Computed values

Crystal, Symmetry, System, Theory, Remark, Result, expt.
Li2GeO3 (lithium metagermanate), "Cmc21, orthorhombic", -, r2SCAN+rVV10, the highest of several in any direction, ν_LO(Γ) 908 cm-1, -
M-type hexaferrite SrFe12O19, -, -, r2SCAN+D3, D3 may have made this false; the highest of several in any direction; with HSE06's ε∞, ν_LO(Γ) 739 cm-1, -
antifluorite lithium oxide, -, structure relaxed at the r²SCAN level, G₀W₀@r2SCAN, -, calculated smallest valence-to-conduction band separation at the same k-point 8.73 eV, -
full-Heusler Ni2HfSn, "Fm-3m, cubic", -, LDA, -, cell length a 6.137 Å, a = 6.24 Å (diffraction)
c-silicon, -, structure relaxed at the r²SCAN level, "r2SCAN with independent particles and HSE06's gap, at long wavelengths", -, optical refractive index 3.26; Δn 0.000, refractive index = 3.42 (at 4000 nm)
scheelite-type CaMoO4, I41/a, -, B3LYP, -, elastic modulus C33 116 GPa; elastic modulus C44 32.7 GPa; elastic modulus C66 39.7 GPa, "C33 = 127 GPa (powellite, single crystal, 298 K), C44 = 36.9 GPa (single crystal, 293 K), C66 = 45.8 GPa (powellite, single crystal, 298 K)"
Heusler Rh2CuSn, "Fm-3m, cubic", -, HSE06+D3, -, V/N 13.9 A^3/atom, volume = 14.51 Å³/atom (diffraction)
HgCl, I4/mmm, -, LDA, -, calculated band gap 2.11 eV, band gap = 3.5 eV
body-centered cubic molybdenum, -, -, revPBE, -, longitudinal sound velocity 6.40 km/s; speed of sound (shear) 3.41 km/s; T_Debye 450 K, "longitudinal speed of sound = 6250 m/s (298 K), transverse speed of sound = 3350 m/s (bcc), Debye temperature = 460 K (calorimetric, low-temperature specific heat)"
CsCl-type cesium iodide, -, -, revTPSS, -, zone-center TO phonon frequency 53.6 cm-1, "zone-centre TO phonon = 63.7 cm⁻¹ (CsCl structure, 298 K, inelastic neutron scattering)"
Ti2GeC MAX phase, P63/mmc, -, AM05, -, V/N 12.9 A^3/atom, -
CuF (copper(I) fluoride), "F-43m, cubic", -, HSE06+D3, -, V/N 13.9 A^3/atom, -
monoclinic lanthanum phosphate, -, -, AM05, -, elastic modulus C33 160 GPa; elastic modulus C44 44.3 GPa; elastic modulus C66 45.1 GPa, -
BaY2ZnO5, Pnma, -, r2SCAN+rVV10, -, V/N 13.7 A^3/atom, volume = 13.81 Å³/atom (diffraction)
"cubic cobalt(II,III) oxide", -, -, r2SCAN+D4, -, formation enthalpy -1.40 eV atom⁻¹, "formation enthalpy = -1.347 eV/atom (cubic, 298 K)"
PrPt2, Fd-3m, -, BEEF-vdW, -, V/N 20.4 A^3/atom, volume = 19.09 Å³/atom (diffraction)